Calculated properties

vdW-DF gives tetragonal In2AsP (P-4m2) a density of states within about 0.2 eV of the Fermi level of 0.458 states/eV per atom and a mean Fermi velocity of 8.740 10⁵ m/s. GFN1-xTB (tight binding) gives Ti4AlN3 MAX phase (uniaxial [11-20] strain of +1.2%) an energy relative to the unstrained cell of 1.145 meV/atom and a uniaxial stress, positive in tension of 2.921 GPa. DFT-PBE predicts that orthorhombic MgZn2O3 (Cmc21) (-1.5% equibiaxial strain in (001)) has a volume of 12.1 Å³ per atom. DFT-r2SCAN gives Fe3ZnMn4O12 (R-3) a largest spin moment on one atom of 4.640 μB. DFT-PBEsol gives LiAgCSe3 (Cc) (at 6 GPa) a lattice constant a of 10.50 Å, a lattice constant b of 6.134 Å, a lattice constant c of 7.339 Å, a density of 5.594 g/cm³, a mean distance to the nearest neighbour of 2.068 Å and a shortest distance from Li to its first shell of neighbours of 2.503 Å. DFT-PBE predicts that hexagonal Hf3Ru2 (P63/m) has a volume of 19.9 Å³ per atom. MACE-MPA-0 (machine-learned potential) predicts that Mg3BIn (Pm-3m) has a longitudinal speed of sound in a polycrystal of 4.946 km/s, a transverse speed of sound in a polycrystal of 2.442 km/s and an elastic Debye temperature of 303.7 K. AM05 gives trigonal InGaAlSb3 (P3m1) a volume of 30.9 Å³ per atom. DFT-PBE predicts that triclinic In8HfSiO16 (P-1) (at p = 6 GPa) (remark: doubtful) has a hole mass (harmonic mean over directions) of 3.863 m_e. optB88-vdW gives InAlO3 (R32) (+0.75% uniaxial strain along [0001]) an energy relative to the unstrained cell of 0.460 meV/atom and a uniaxial stress, positive in tension of 1.747 GPa. rev-vdW-DF2 gives trigonal MoReSn2S8 (P3m1) (uniaxial [11-20] strain of -1.2%) a density of states within about 0.4 eV of the Fermi level of 0.239 states/eV per atom. DFT-PBEsol predicts that Hf2Zr2CN2 (R3m) (+1.5% biaxial strain in the (0001) plane) has a strain normal to the (0001) plane of -0.917 %. DFT-r2SCAN gives orthorhombic In2TeS (Fmmm) ((001) biaxial strain, ε∥ = +1%, ε⊥ = 0) a mean distance to the nearest neighbour of 2.842 Å, a shortest distance from Te to its first shell of neighbours of 2.828 Å and a longest distance from Te to its first shell of neighbours of 2.828 Å. DFT-PBE gives Hf3ZrO8 (Pmm2) (-1.2% biaxial strain in the (100) plane) a volume of 11.1 Å³ per atom. DFT-PBEsol gives Ta5TiC6 (C2/m) (-2.4% biaxial strain in the (001) plane) a longest distance from Ti to its first shell of neighbours of 2.183 Å and a strain normal to the (001) plane of 1.656 %. DFT-PBE predicts that HfZr2N3 (P21/m) (+1.5% uniaxial strain along [100], other dimensions held) has a density of states within about 0.4 eV of the Fermi level of 0.318 states/eV per atom, an energy relative to the unstrained cell of 3.542 meV/atom and a uniaxial stress, positive in tension of 6.415 GPa. DFT-PBE predicts that rhombohedral Mg2Zn3O5 (R3m) (at p = 4 GPa) has a lattice constant a of 3.239 Å, a lattice constant c of 39.42 Å, a density of 4.518 g/cm³, a mean distance to the nearest neighbour of 1.974 Å, a shortest distance from Mg to its first shell of neighbours of 1.965 Å and a longest distance from Mg to its first shell of neighbours of 1.971 Å. DFT-r2SCAN gives orthorhombic PtSn4 (Ccce) a density of states within about 0.2 eV of the Fermi level of 0.298 states/eV per atom. PBE+D3(BJ) gives orthorhombic IrP4 (Immm) a volume of 14.9 Å³ per atom. r2SCAN+D3(BJ) predicts that trigonal Mg3H4O5 (P-3m1) has a mean electron mass of 0.45 electron masses. When Ir2P (Fm-3m) is measured, the bulk modulus is 306 GPa (cubic anti-fluorite (CaF2-type), 300 K, synchrotron powder XRD in diamond anvil cell). DFT-PBEsol gives antifluorite diiridium phosphide a bulk modulus of 308 GPa. DFT-PBEsol gives rhombohedral Be2Zn3S3Se2 (R3m) (-0.75% equibiaxial strain in (0001)) an energy relative to the unstrained cell of 1.165 meV/atom and a mean in-plane stress, positive in tension of -1.231 GPa. DFT-PBEsol predicts that a 2D slab of Sn2SiS6 has a calculated band gap of 1.22 eV. DFT-PBEsol predicts that Mo2S3Te (P3m1) has a calculated band gap of 0.17 eV. B3LYP+D3(BJ) predicts that monoclinic TiSiC2 (Cm) has a calculated smallest direct gap of 2.153 eV. MACE-MPA-0 (machine-learned potential) predicts that trigonal HgSiNAs (P3m1) has a bulk modulus of 86 GPa. In experiments on unstrained Al2O3 (phase not stated), the band gap is 8.8 eV (approximate). DFT-HSE06 predicts that Al2O3 (R-3) (-4.5% biaxial strain in the (0001) plane, other dimensions held) has a calculated band gap of 8.59 eV. WC gives trigonal CoMg2 (P-3m1) a density of states within about 0.2 eV of the Fermi level of 0.749 states/eV per atom, a spin polarisation near the Fermi level of -47.00 % and a largest spin moment on one atom of 1.317 μB. GFN1-xTB (tight binding) predicts that monoclinic Ga4Al2P5As (Cm) (-1% equibiaxial strain in (001)) has an energy relative to the unstrained cell of 1.669 meV/atom and a mean in-plane stress, positive in tension of -1.242 GPa. Experiment gives LiI (Fm-3m) at ambient pressure a volume of 27.00 Å³/atom (diffraction). DFT-r2SCAN gives LiI (Fm-3m) (at 3 GPa) a volume of 24.2 Å³ per atom. DFT-PBEsol predicts that GaAlBN3 (P3m1) has a mean electron mass of 0.36 electron masses. MACE-MPA-0+D3(BJ) (machine-learned potential) predicts that PbSiN2 (P3m1) (-0.5% biaxial strain in the (0001) plane) has an energy relative to the unstrained cell of 0.638 meV/atom and a mean in-plane stress, positive in tension of -1.307 GPa.